Cd2PtAg in P4/mmm was studied in r2SCAN+SOC, where its N(E) within ~0.2 eV of EF equals 0.276 states/eV per atom. Within r²SCAN, zinc-blende BeSe in F-43m (+1.2% biaxial strain parallel to (111)) is found to have a strain energy per atom of 2.840 meV per atom and a mean in-plane stress σ∥ (positive = tensile) of 2.222 GPa. WGeSi in P-62m was studied in optB88-vdW, where its volume per atom equals 15.7 A^3/atom. Within r2SCAN+D3(BJ), Y3BiO2S4 in Cm (remark: doubtful: it includes the strain energy of another functional's geometry) is found to have a ΔH_mix relative to Bi2OS2 (Ibam) and Y2OS2 (Ibam) of 8.218 meV per atom. NiCu4 in I4/m (+2.4% biaxial strain parallel to (001)) was studied in PET-OMAD-S (machine-learned potential), where its volume per atom equals 11.2 A^3/atom. Within PET-OMat-S (machine-learned potential), half-Heusler ScAuSn in F-43m (-3% axial strain in the [001] direction) is found to have a volume per atom of 22.8 A^3/atom. Measurements on unstrained ScAuSn (F-43m) find a volume of 22.04 Å³/atom (diffraction). Within LDA, Cd4PbS3Se2 in Imm2 is found to have an electron band mass of 0.68 mₑ. Within PBEsol, EuMn2P2 in P-3m1 is found to have a formation energy of -0.81 eV atom⁻¹. Within optPBE-vdW, TaNbWMo in I4/mmm (-1.5% biaxial strain parallel to (001)) is found to have a N(E) within ~0.2 eV of EF of 0.618 states/eV per atom, a strain energy per atom of 10.12 meV per atom and a mean in-plane stress σ∥ (positive = tensile) of -6.137 GPa. Within LAK, Ga2SeTe2 in Imm2 (remark: doubtful: it includes the strain energy of another functional's geometry) is found to have a formation energy of -0.50 eV atom⁻¹. BaTiF6 in R-3m (+1.2% axial strain in the [11-20] direction) was studied in G0W0+BSE, where its EB of the lowest-lying direct exciton equals 3.042 eV, its EX (lowest bright state) equals 6.259 eV and its n at 589 nm including e–h interaction equals 1.607. Within r2SCAN0, Sc5AlN6 in P2/m is found to have a theoretical smallest valence-to-conduction band gap at the same k-point of 2.140 eV.